Cl6CrRbSr [#163] by r²SCAN+U+rVV10 -> abs(C_Q) for Sr 34.1 MHz, highest NQR transition frequency for Sr 5.68 MHz, zz component of the Cr electric-field-gradient tensor in its principal axis system -0.162 ×10²¹ V/m², EFG asymmetry (Cr) 0.00, abs(C_Q) for Cr 0.589 MHz, highest NQR transition frequency for Cr 0.294 MHz
Mg4N5Re [#79] by r2SCAN -> ab-plane effective electron mass 2.7 m0, conduction-band effective mass along c 5.7 m0
Fe(IO3)3 [P63] by r2SCAN -> theoretical bandgap energy 1.98 eV; vs experiment: optical gap 2.1 eV (taken as an indirect gap, at an unstated temperature, by optical absorption)
Cl8H2PdTl [#2] by r²SCAN+rVV10 -> occupied H 1s band center relative to the valence band maximum -5.98 eV, per-atom electron population of the occupied Cl(3p) states 5.3, occupied Cl 3p band center relative to the valence band maximum -2.51 eV